DFT results

| formula | space group | case | functional | calculated band gap [eV] | observed |
|---|---|---|---|---|---|
| rock-salt PbSe | Fm-3m | - | HSE06@PBE | 0.57 | band gap = 0.27 eV (halite) |
| Ga3P2N | P3m1 | - | DFT (LDA) | 0.00 | - |
| AlBaSiH | P3m1 | - | GW (G0W0 from PBE) | 1.07 | - |
| 3C-silicon carbide | - | -3% uniaxial strain along [001], other dimensions held | GW (G0W0 from LDA) | 1.93 | unstrained SiC (cubic, F-43m): band gap = 2.39 eV (300 K) |
| aluminum nitride | - | - | hybrid DFT (HSE06) | 5.56 | band gap = 6.2 eV (2H, direct) |
| β-cristobalite silica | I-42d | +1% biaxial strain in the (001) plane | DFT (LDA) | 5.56 | unstrained SiO2 (phase not stated): band gap = 9.2 eV |
| Y2O2S | P-3m1 | on the lattice of La2O2S | DFT (PBE) | 2.49 | unstrained Y2O2S (P-3m1): band gap = 4.6 eV |
| ordered Mg0.5Zn0.5O | P-4m2 | +1.6% biaxial strain in the (100) plane | GW (G0W0 from PBE) | 3.59 | Mg0.5Zn0.5O (alloy, P63mc): band gap = 4.5 eV (film) |
| zinc-blende AlP | F-43m | +2% biaxial strain in the (001) plane | B3LYP | 2.83 | unstrained AlP (F-43m): band gap = 2.45 eV (300 K, indirect) |
| α-Zr2N2S | - | -1.5% biaxial strain in the (0001) plane | DFT (PBE) | 0.59 | Zr2N2S (P63/mmc): optical gap = 2.9 eV (film, nanostructure, 99 nm, ellipsometry) |
| B3 beryllium telluride | - | -2% uniaxial strain along [111] | hybrid DFT (HSE06) | 2.42 | unstrained BeTe (zinc blende, F-43m): band gap = 2.8 eV (300 K, indirect, optical reflection) |
| Sr2H2BrCl | P4mm | - | HSE06@PBE | 5.05 | - |
| AlSb | F-43m | - | GLLB-SC | 2.04 | band gap = 1.58 eV (indirect) |
| rutile-type ruthenium dioxide | - | +1% biaxial strain in the (001) plane | PW91 | 0.00 | unstrained RuO2 (rutile, P42/mnm): band gap = 0 eV (metallic, no gap) |
| half-Heusler BiNiLu | - | - | hybrid DFT (HSE06) | 0.23 | - |
| ordered Ta0.5Nb0.5Mo | Fm-3m | - | PBE+SOC | 0.00 | - |
| GaAl3Sb4 | I-42m | - | HSE06@PBE | 1.38 | - |
| antiperovskite Sr3NSb | Pm-3m | at 1 GPa | WC | 0.15 | Sr3NSb (Pm-3m): optical gap = 1.15 eV (at an unstated temperature, by diffuse reflectance, on a powder) |
| Al3PAs2 | P3m1 | +2% biaxial strain in the (10-10) plane, other dimensions held | DFT (r2SCAN) | 1.65 | - |
| NbGa3 | I4/mmm | on the lattice of NbAl3 | DFT (LDA) | 0.00 | - |
| GaBAs2 | P-4m2 | +2.4% biaxial strain in the (001) plane | GW (G0W0 from PBE) | 1.15 | - |
| copper zinc germanium sulfide | I-42m | on the lattice of Cu2ZnGeSe4 | B3LYP | 1.07 | unstrained Cu2ZnGeS4 (stannite, I-42m): band gap = 2.25 eV (300 K, direct) |
| hexagonal lanthanum oxysulfide | P-3m1 | at 8 GPa | HSE06@PBE | 4.38 | - |
| MgLi | P-6m2 | - | DFT (PBE) | 0.00 | - |